Calculated properties

Calculations on CdSb (space group Pbca) with vdW-DF3-opt2 yield a unit-cell edge length a of 6.540 Å, a cell length b of 8.324 Å and a c lattice constant of 8.605 Å. Experimentally, it has a = 6.47 Å (300 K, on the paper's own axes).

Calculations on Au2Hf (space group I4/mmm) with BEEF-vdW yield an E_f of -0.48 eV atom⁻¹.

Calculations on Al2CuO4 spinel with B3LYP yield a cell volume per atom of 9.6 Å3/atom. Experimentally, it has a volume of 9.33 Å³/atom (diffraction).

Calculations on antifluorite K2Te with r2SCAN-L yield a cell volume per atom of 44.7 Å3/atom. Measurements on it find a volume of 45.15 Å³/atom (diffraction).

Calculations on jalpaite (Ag3CuS2) with HSE yield a calculated band gap of 1.06 eV. When it is measured, the band gap is 1.05 eV (room-temperature tetragonal, powder, 300 K, diffuse reflectance).

Calculations on cubic perovskite Cl3CsSn with HSEsol yield a calculated band gap of 1.06 eV. Experimentally, it has a band gap of 2.83 eV (cubic perovskite, powder, 300 K, UV-visible diffuse reflectance).

Calculations on Cs2I6Sn (space group Fm-3m) with AM05 yield an E_f of -0.90 eV atom⁻¹.

Calculations on Cd2SnO4 (space group Pbam) (on the r2SCAN structure) with r2SCAN0 yield a calculated band gap of 3.13 eV.

With vdW-DF-cx, we obtain for C15 Co2Sc a cell volume per atom of 13.1 Å3/atom. When it is measured, the volume is 13.63 Å³/atom (diffraction).

Calculations on rock-salt CrN (space group Fm-3m) with OFR2 (remark: in its own antiferromagnetic order) yield a net spin moment of 0.00 μB/atom.

With G₀W₀@HSE06, we obtain for orthorhombic BiO4Ta (geometry: r2SCAN) a calculated band gap of 5.02 eV. When BiO4Ta (phase not stated) is measured, the band gap is 2.7 eV.

Calculations on B33 HfPt with HSE06+D3 yield an E_f of -1.25 eV atom⁻¹. As measured, it has a formation enthalpy of -226 kJ/mol (experimental value quoted from Gachon et al.).

Calculations on CuP2 (space group P21/c) with r2SCAN0 yield an E_f of -0.22 eV atom⁻¹. Experimentally, it has a formation enthalpy of -121 kJ/mol, or -0.418 eV/atom (298 K).

With r²SCAN, we obtain for AsCs3Nb2Se11 (space group Cc) a cell volume per atom of 33.0 Å3/atom. Experimentally, it has a volume of 31.08 Å³/atom (diffraction).

With r2SCAN0, we obtain for Sb5O7I (space group P21/c) (on the r2SCAN+rVV10 structure) a calculated band gap of 4.50 eV. In the lab, it shows an optical gap of 3.3 eV (2MC, single crystal, 298 K, optical absorption edge).

Calculations on AsK3S11Ta2 (space group Cc) with vdW-DF3-opt2 yield an E_f of -0.90 eV atom⁻¹.

Calculations on K2Mn(SO4)2·2H2O (space group P-1) with GGA-PBEsol yield a cell volume per atom of 11.8 Å3/atom. In experiments on K2Mn(SO4)2·2H2O (P-1), the volume is 11.94 Å³/atom (diffraction).

Calculations on Ba2TiGe2O8 (space group Cmm2) with DFT-LDA yield a cell volume per atom of 15.1 Å3/atom. When Ba2TiGe2O8 (Cmm2) is measured, the volume is 15.61 Å³/atom (diffraction).

Calculations on UAl3 (space group Pm-3m) with revPBE+D3 yield a spin moment of uranium of 1.96 μB.

With r2SCAN+rVV10, we obtain for NiO4S (space group Cmcm) a spin moment of nickel of 1.68 μB. When it is measured, the ordered moment is 2.1 μB (orthorhombic, for Ni, 4.2 K).

Calculations on cubic Cl3CsPb (space group Pm-3m) with r2SCAN+rVV10, corrected for spin-orbit coupling yield an E_f of -1.75 eV atom⁻¹.

With GGA-PBE, we obtain for Ba3Se7Th (space group Imm2) a cell volume per atom of 32.3 Å3/atom.

Calculations on β1-Ni3Si with vdW-DF2 yield a unit-cell edge length a of 3.592 Å. Measurements on Ni3Si (Pm-3m) find a = 3.507 Å (Cu3Au type).

Calculations on Na2ZnGe2S6 (space group Cc) with vdW-DF-cx yield a cell volume per atom of 22.9 Å3/atom. In experiments on it, the volume is 22.68 Å³/atom (293 K, diffraction).

With DFT-LDA, we obtain for PbPt (space group P63/mmc) an E_f of -0.23 eV atom⁻¹. In the lab, PbPt (P63/mmc) shows a formation enthalpy of -69 kJ/mol, or -0.36 eV per atom (give or take 0.034, by direct synthesis calorimetry).

Calculations on Al2MgO4 spinel (space group Fd-3m) with PET-OMATPES (a learned potential that was trained on r2SCAN), at its own relaxed structure and not DFT's yield a cell volume per atom of 9.4 Å3/atom. In experiments on it, the volume is 9.45 Å³/atom (diffraction).

With AM05, we obtain for OTeTh (space group P4/nmm) a cell volume per atom of 21.1 Å3/atom. Experiment gives it a volume of 21.27 Å³/atom (100 K, diffraction).

Calculations on Ba2O18Te3V4 (space group C2/c) with HSE06+D3 yield a calculated minimum direct band gap of 4.30 eV.

With vdW-DF-cx, we obtain for MgS (space group F-43m) an E_f of -1.47 eV atom⁻¹. In experiments on MgS (Fm-3m), the formation enthalpy is -346 kJ/mol (298.15 K).

Calculations on tetragonal spinel LiNbO4Zn with PBE0 yield a unit-cell edge length a of 6.076 Å and a c lattice constant of 8.380 Å. Measurements on it find a = 6.082, c = 8.382 Å (293 K, diffraction).

Calculations on spinel CuS4V2 with SCAN yield a unit-cell edge length a of 9.839 Å. Experimentally, it has a = 9.82 Å (cubic normal spinel, 150 K, synchrotron powder XRD Rietveld).

With BEEF-vdW, we obtain for mixed-valence perovskite AuCsI3 an E_f of -0.76 eV atom⁻¹.